Simulation summary

Calculations on the (100) surface of Zr2PtGe (P21/m) (10.2 Å film) with vdW-DF3-opt1 (remark: doubtful: it includes the strain energy of another functional's geometry) yield a γ_surf of 1.86 J/m². With PBEsol+D3(BJ), we obtain for arsenic substituting for tellurium (AsTe) (site 3 of 6) in Cd4Hg3SeTe6 (P1) (1 out of 12) a substitutional energy of 0.96 eV. With DFT (r2SCAN), we obtain for a neutral silicon vacancy (VSi) (site 3 of 3) in Mn3Fe8Si5 (Pm-3m) (32-atom host supercell) (remark: doubtful) a mean outward NN displacement Δr around the defect of -0.019 angstrom and a largest displacement of a host atom of 0.022 angstrom. With DFT (r2SCAN), we obtain for a neutral silver vacancy (VAg) in Ca2AgAl7 (P4mm) (40-atom host supercell) a mean outward NN displacement Δr around the defect of -0.082 angstrom and a largest displacement of a host atom of 0.090 angstrom. Calculations on Ni3Sb (Pm-3m) with DFT (r2SCAN) yield an average volume per atom of 12.6 Å³ per atom. As measured, Ni3Sb (Pmmn) has a volume of 13.02 Å³/atom (diffraction). Calculations on Co substituting for Ru (site 4 of 9) in Ru9Ir5 (P3m1) (11.1% Co) with TASK (remark: doubtful) yield a total magnetic moment per cell of 2.177 μB. Calculations on a neutral nitrogen vacancy (VN) (site 3 of 8) in ordered In0.25Ga0.25Al0.5N (Pm) (32-atom cell, μ_i = μ_i(pure element)) with DFT (PBEsol) yield a defect formation energy of 4.31 eV. Calculations on Sn2Si4C5Ge (P2) with hybrid DFT (HSE06) yield a calculated widest gap in the density of states around E_F of 0.942 eV and a calculated highest occupied to lowest unoccupied eigenvalue gap of 0.942 eV. With CAM-B3LYP, we obtain for a neutral lithium interstitial (Li_i) in H2MnAsO5 (C2/c) (36-atom host supercell) (remark: not the ground state; doubtful) a calculated widest gap in the density of states around E_F of 3.426 eV. Calculations on the (11-20) surface of Nb2CSi (P63/mmc) (6.4 Å film) with DFT (r2SCAN) yield an average distance from each atom to its closest neighbor of 2.229 angstrom, a film thickness t from the outermost nuclear positions of 4.723 angstrom and a shortest interatomic distance of 2.074 angstrom. Calculations on Hf2ZrFe6Al3 (Immm) with DFT (PBEsol) yield an excess enthalpy over a mechanical mixture of Fm-3m HfFe2Al and Fm-3m ZrFe2Al of 0.128 meV per atom, an isotropic Poisson ratio (VRH) of 0.269, an isotropic aggregate V_P of 5.939 km/s, an aggregate shear-wave velocity V_S of 3.340 km/s and a Θ_D (elastic) of 467.7 K. With DFT (r2SCAN), we obtain for a RuAl6Si2(10-10) slab (P-62m) (5.8 Å thick film) an average distance from each atom to its closest neighbor of 2.507 angstrom, a film thickness t from the outermost nuclear positions of 4.162 angstrom and a shortest interatomic distance of 2.467 angstrom.